ordered GaTe0.5Se0.5 in P63mc by DFT-LDA (remark: doubtful) → electron effective mass m* 0.08 mₑ
cubic perovskite lead titanate by revTPSS → atomic volume 12.3 Å³/atom; vs observed: PbTiO3 (P4mm): volume 12.68 Å³/atom (298 K, diffraction)
PtPbCSn in P3m1 by MACE-MPA-0 (machine-learned potential) → G_Hill 16.69 GPa, modulus of elasticity (Hill average) 46.06 GPa, elastic stiffness constant C11 85.91 GPa, elastic stiffness constant C12 43.79 GPa, elastic stiffness constant C13 44.21 GPa, elastic stiffness constant C33 155.4 GPa
IrPtSi2 in Pmn21, under uniaxial strain of +1% in the [100] direction by GGA-PBE → atomic volume 14.9 Å³/atom
Cd3BeS2Se2 in P3m1 by GGA-PBE → hole effective mass (harmonic mean over directions) 0.382 mₑ
CaZnF4 in P4/mmm by PET-MAD-S 1.6 (machine-learned potential) → formation enthalpy -3.34 eV atom⁻¹
ordered PbS0.25Se0.5Te0.25 in Pmm2, under 3 GPa by GGA-PBEsol → cell length a 4.271 Å, b-axis lattice constant 12.06 Å, unit cell dimension c 4.271 Å, density 8.650 g/cc, average nearest-neighbor distance 2.952 Å, smallest first-neighbour distance of lead 2.866 Å
ScInS3, ultrathin sheet by RPBE → calculated E_gap 1.20 eV
ordered Cd0.75Zn0.25S0.75Se0.25 in Pm by PET-MAD-S 1.6 (machine-learned potential) → bulk modulus K 61 GPa
TiWNi3Al3 in R3m by EAM (force field) (remark: without LO-TO splitting) → top zone-centre optical mode 273 cm-1
InGaS3 in R3c by SevenNet-0 (machine-learned potential) → elastic stiffness constant C11 64.70 GPa, elastic stiffness constant C12 74.55 GPa, elastic stiffness constant C13 0.14 GPa, elastic stiffness constant C33 22.50 GPa, elastic stiffness constant C44 0.06 GPa
Co7PtPd6 in P4/mmm, under 16 GPa by GGA-PBEsol → density of states within about 0.4 eV of the Fermi energy 1.157 states/eV per atom, spin polarization around the Fermi energy -65.82 %, maximum local spin moment 1.789 μB